First-principles data

DFT-r2SCAN run on PdAuF5 (space group P-1) finished: bulk elastic modulus = 37 GPa
DFT-r2SCAN run on Nb2CuC (space group P63/mmc) finished: bulk elastic modulus = 190 GPa
r2SCAN+rVV10 run on monoclinic As1 La6 P2 S3 (space group C2/m, no. 12) finished: bulk elastic modulus = 81 GPa
DFT-r2SCAN run on orthorhombic Cu6 Sc1 Zr1 (space group Pmm2, no. 25) finished: bulk elastic modulus = 132 GPa
DFT-r2SCAN run on Tb4PdGa12 (space group Im-3m) finished: bulk elastic modulus = 87 GPa
DFT-r2SCAN run on Ca2Sc2Ge2O (space group I4/mmm) finished: bulk elastic modulus = 74 GPa
r2SCAN+rVV10 run on hexagonal Nb3 Te4 (space group P63/m, no. 176) finished: bulk elastic modulus = 66 GPa; vs experiment: bulk modulus 70 GPa (synchrotron powder X-ray diffraction in a diamond anvil cell)
DFT-r2SCAN run on ScZrRu2 (space group P4/mmm) finished: bulk elastic modulus = 173 GPa
DFT-r2SCAN run on Sr3ZnSn3 (space group C2/m) finished: bulk elastic modulus = 39 GPa
r2SCAN+rVV10 run on monoclinic ordered SnTe0.5S1.5 (space group C2/m, no. 12) finished: bulk elastic modulus = 32 GPa
DFT-r2SCAN run on tetragonal Co1 Hf5 Ru4 (space group P4/mmm, no. 123) finished: bulk elastic modulus = 194 GPa
r2SCAN+rVV10 run on triclinic C6H6ClO2PSn (space group P-1, no. 2) finished: bulk elastic modulus = 15 GPa
DFT-r2SCAN run on antiperovskite Nd3InN (space group Pm-3m) finished: bulk elastic modulus = 81 GPa
r2SCAN+rVV10 run on orthorhombic C2H3N (space group Cmc21, no. 36) finished: bulk elastic modulus = 12 GPa
r2SCAN+rVV10 run on C22H34MnN6O12 (space group P-1) finished: bulk elastic modulus = 22 GPa
DFT-r2SCAN run on Ca8MgN4 (space group I4/m) finished: bulk elastic modulus = 49 GPa